| Formula | Space group | Case | Theory | Remark | Result | observed |
|---|---|---|---|---|---|---|
| ZnSn | Pbca | - | DFT-PBEsol | - | cell volume per atom 22.6 Å³ per atom | - |
| ordered Sn0.5Ge0.4Si0.1 | Cm | - | revTPSS | - | DOS near E_F (about ±0.2 eV) 0.065 states/eV per atom | - |
| SrIrCd4 | Pmma | +3% biaxial strain parallel to (001) | optB88-vdW | - | DOS near E_F (about ±0.4 eV) 0.446 states/eV per atom | - |
| ordered Pd2Ge0.5Si0.5 | C2/m | -3.6% biaxial strain parallel to (001) | DFT-PBEsol | - | lattice parameter along the a axis 6.939 Å; cell length b 3.795 Å; cell length c 7.442 Å; volumetric mass density 9.540 g/cc; mean distance to the closest neighbouring atom 2.418 Å; shortest Pd nearest-neighbour distance 2.400 Å | - |
| LiNiAl2 | Fm-3m | - | DFT-r2SCAN | without LO-TO splitting | highest Γ-point phonon frequency 504 cm^-1 | - |
| Co2FeAl | Fm-3m | - | LAK | - | Fermi-surface average of v_F 5.808 10⁵ m/s; maximum spin magnetic moment on a single atom 2.948 Bohr magnetons | CoFe0.5Al0.5 (Pm-3m): ordered moment = 2.68 μB (film, 10 nm, for Fe, 300 K, XMCD sum rules) |
| PbHgSe2 | - | isolated sheet | PET-MAD-S 1.6 (machine-learned potential) | - | lowest ω_opt(Γ) (< 0 if imaginary) 11.86 cm^-1 | - |
| ordered Sn0.25Si1.25Ge0.5C | Cm | +1.5% biaxial strain parallel to (010) | DFT-PBEsol | - | cell volume per atom 14.5 Å³ per atom | - |
| In4SbAs3 | Cmmm | - | SevenNet-l3i5 (machine-learned potential) | - | cell volume per atom 25.1 Å³ per atom | - |
| α-germanium nitride | - | - | DFT-PBE | doubtful | m_h* (harmonic average over directions) 1.374 mₑ | - |
| Ba2YGaTe5 | Cmc21 | -2.4% strain applied along the [001] axis | DFT (LDA) | - | cell volume per atom 33.2 Å³ per atom | unstrained Ba2YGaTe5 (Cmc21): volume = 34.73 Å³/atom (153 K, diffraction) |
| tausonite (strontium titanate) | - | +1.6% biaxial strain parallel to (001) | GW (G₀W₀@PBE) | - | computed lowest direct bandgap 3.633 eV | unstrained SrTiO3 (perovskite, Pm-3m): smallest direct gap = 3.75 eV (ellipsometry) |
| Cu2CdSnO4 | P4mm | - | rVV10 | doubtful | total magnetic moment per atom 0.04 μ_B/atom | - |
| ordered MoS0.75SeTe0.25 | Pm | +1% strain applied along the [010] axis | HSE06@PBE | - | computed band-gap energy 0.99 eV | - |
| LuBa2Cu3O6 | P4/mmm | - | AM05 | doubtful: the average over energy may be far from the value at the Fermi level itself, and can even change the other way | DOS near E_F (about ±0.4 eV) 0.400 states/eV per atom | - |
| ordered Ga0.5Al0.5As0.5P1.5 | P3m1 | - | DFT-r2SCAN | - | cell volume per atom 21.0 Å³ per atom | - |
| Ge3Ta5C5Sn3 | P3m1 | 8 GPa | LAK | - | DOS near E_F (about ±0.4 eV) 0.453 states/eV per atom | - |
| Mo3ReS8 | Imm2 | -1% biaxial strain parallel to (010) | rev-vdW-DF2 | - | cell volume per atom 17.5 Å³ per atom | - |
| Sb2Al3P4As | R3m | - | DFT-PBEsol | - | DOS near E_F (about ±0.2 eV) 0.255 states/eV per atom | - |
| ReO3-type tungsten trioxide | - | - | DFT-PBE | - | cell volume per atom 14.0 Å³ per atom | WO3 (P21/c): volume = 13.24 Å³/atom (diffraction) |
| CSi3O8 | C2/m | - | DFT-PBE | - | cell volume per atom 8.1 Å³ per atom | - |
| CoFe | Imma | - | EAM (force field) | - | cell volume per atom 11.3 Å³ per atom | CoFe (Pm-3m): volume = 11.66 Å³/atom (diffraction) |
| LaMn2Li3 | P6/mmm | - | WC | not the ground state | total magnetic moment per atom 1.11 μ_B/atom | - |
| Ga7N4P3 | R3m | - | PET-MAD-S 1.6 (machine-learned potential) | - | cell volume per atom 14.9 Å³ per atom | - |
| ordered ZnS0.25Se0.5Te0.25 | Pm | - | Stillinger-Weber (force field) | without LO-TO splitting | highest Γ-point phonon frequency 426 cm^-1 | - |
| ordered PbZr0.5Ti0.5O3 | P4mm | - | DFT-PBEsol | - | m_h* (harmonic average over directions) 0.524 mₑ | - |
| indium(I) chloride (InCl) | - | isolated sheet, in the unit cell of InBr | DFT (LDA) | - | electron effective mass m* 0.31 mₑ | - |
| rhodochrosite (manganese carbonate) | R-3c | - | DFT-PBEsol | - | maximum spin magnetic moment on a single atom 4.351 Bohr magnetons | ordered moment = 5 μB (calcite, for Mn) |
| lead sulfide (PbS) | F-43m | - | r2SCAN+rVV10 | - | E − E_rocksalt 303.7 meV/atom | - |
| Bi2TiAlO6 | I4/m | 6 GPa | rSCAN | - | computed band-gap energy 0.00 eV | - |
| palladium ditelluride (PdTe2) | Pa-3 | - | MACE-MPA-0 (machine-learned potential) | doubtful: it includes the strain energy of another functional's geometry | formation energy -0.33 eV/atom | PdTe2 (P-3m1): formation enthalpy = -75.75 kJ/mol (298.15 K, solution calorimetry) |
| ordered InP0.5As0.5 | P-4m2 | +1.2% biaxial strain parallel to (001) | DFT-PBEsol | - | E_strained − E_unstrained 1.795 meV/atom; mean in-plane normal stress in the tension-positive convention 0.884 GPa | - |